Simulation summary

HSE predicts that potassium calcium lead iodide (K2CaPbI6) (Fm-3m) has a lattice parameter along the a axis of 12.51 Å, a density of 3.685 g/cc and a mean nearest-neighbour distance of 3.363 Å. rev-vdW-DF2 predicts that titanium manganese telluride (TiMn2Te6) (C2/m) has a lattice parameter along the a axis of 16.67 Å, a lattice parameter b of 3.726 Å, a unit-cell edge length c of 7.946 Å, a density of 6.578 g/cc, a mean nearest-neighbour distance of 2.662 Å and a β angle of the conventional unit cell of 109.2 degrees. GGA-PBEsol predicts that Pt2Ni2GeSi (P4mm) has a lattice parameter along the a axis of 3.575 Å, a unit-cell edge length c of 6.091 Å, a density of 12.98 g/cc and a mean nearest-neighbour distance of 2.340 Å. r²SCAN gives ZrCu2Sn (P63/mmc) a lattice parameter along the a axis of 4.297 Å, a unit-cell edge length c of 8.437 Å, a density of 8.298 g/cc, a mean nearest-neighbour distance of 2.591 Å, a shortest Cu–neighbor distance in the first coordination shell of 2.482 Å and a longest Cu–X distance (X = first-shell neighbor) of 3.028 Å. As measured, unstrained Ti6O (P-31c) has a = 5.14, c = 9.48 Å (diffraction). r²SCAN predicts that titanium oxide (Ti6O) (P-31c) ((0001) biaxial strain, ε = +2%) has a lattice parameter along the a axis of 5.212 Å, a unit-cell edge length c of 9.357 Å, a density of 4.575 g/cc, a mean nearest-neighbour distance of 2.103 Å, a shortest O–neighbor distance in the first coordination shell of 2.103 Å and a longest O–X distance (X = first-shell neighbor) of 2.103 Å. r²SCAN predicts that Ag12CuAu (Cmmm) (-0.5% uniaxial strain along [100]) has a lattice parameter along the a axis of 4.050 Å, a lattice parameter b of 28.63 Å, a unit-cell edge length c of 4.084 Å, a density of 10.90 g/cc, a mean nearest-neighbour distance of 2.852 Å and a shortest Au–neighbor distance in the first coordination shell of 2.822 Å. r²SCAN gives Ga2InNAs2 (Imm2) a lattice parameter along the a axis of 3.811 Å, a lattice parameter b of 3.896 Å, a unit-cell edge length c of 16.20 Å, a density of 5.774 g/cc and a mean nearest-neighbour distance of 2.284 Å. HSE06+D3 predicts that Zr3TiSSe7 (P3m1) ((0001) biaxial strain, ε = +2.4%) has a lattice parameter along the a axis of 3.795 Å, a unit-cell edge length c of 24.67 Å, a density of 4.891 g/cc, a mean nearest-neighbour distance of 2.648 Å, a shortest Ti–neighbor distance in the first coordination shell of 2.602 Å and a longest Ti–X distance (X = first-shell neighbor) of 2.602 Å. As measured, KAuSe2 (P4/mbm) has a = 7.699, c = 3.665 Å (diffraction). r²SCAN gives potassium gold selenide (KAuSe2) (P4/mbm) a lattice parameter along the a axis of 7.773 Å, a unit-cell edge length c of 3.696 Å, a density of 5.859 g/cc and a mean nearest-neighbour distance of 2.740 Å. Measurements on CrSb2 (loellingite, Pnnm) find a density of 7.24 g/cm³. GGA-PBEsol gives chromium antimonide (CrSb2) (Pnn2) a lattice parameter along the a axis of 5.946 Å, a lattice parameter b of 6.802 Å, a unit-cell edge length c of 3.252 Å, a density of 7.460 g/cc, a mean nearest-neighbour distance of 2.653 Å and a shortest Cr–neighbor distance in the first coordination shell of 2.653 Å. GGA-PBEsol gives Fe2CuAl2Ga (I4/mmm) a lattice parameter along the a axis of 4.108 Å, a unit-cell edge length c of 16.96 Å, a density of 6.935 g/cc and a mean nearest-neighbour distance of 2.453 Å. r²SCAN gives MgCd3S2Te2 (Pmm2) a lattice parameter along the a axis of 4.402 Å, a lattice parameter b of 4.416 Å, a unit-cell edge length c of 12.09 Å, a density of 4.810 g/cc, a mean nearest-neighbour distance of 2.637 Å and a shortest Mg–neighbor distance in the first coordination shell of 2.497 Å. r²SCAN predicts that BaCaSr2Zn2Bi4 (Cm) has a lattice parameter along the a axis of 17.77 Å, a lattice parameter b of 4.775 Å, a unit-cell edge length c of 8.047 Å, a density of 6.431 g/cc, a mean nearest-neighbour distance of 3.044 Å and a β angle of the conventional unit cell of 93.59 degrees. r²SCAN predicts that Hf2Sn2C3O (R-3m) (at 15 GPa) has a lattice parameter along the a axis of 3.262 Å, a unit-cell edge length c of 32.02 Å, a density of 10.91 g/cc, a mean nearest-neighbour distance of 2.251 Å and a mean distance between the tin site and the 6 closest atoms of 2.303 Å. GGA-PBEsol gives CrPt4 (P-1) (-3.6% biaxial strain in the (100) plane) a lattice parameter along the a axis of 3.720 Å, a lattice parameter b of 4.743 Å, a unit-cell edge length c of 4.710 Å, a density of 19.73 g/cc, a mean nearest-neighbour distance of 2.615 Å and a shortest Pt–neighbor distance in the first coordination shell of 2.613 Å. r2SCAN+rVV10 gives Si2H2Cl4 (P21/c) (+0.5% uniaxial strain along [001]) a lattice parameter along the a axis of 6.986 Å, a lattice parameter b of 6.451 Å, a unit-cell edge length c of 8.346 Å, a density of 1.834 g/cc, a mean nearest-neighbour distance of 1.763 Å and a shortest H–neighbor distance in the first coordination shell of 1.475 Å.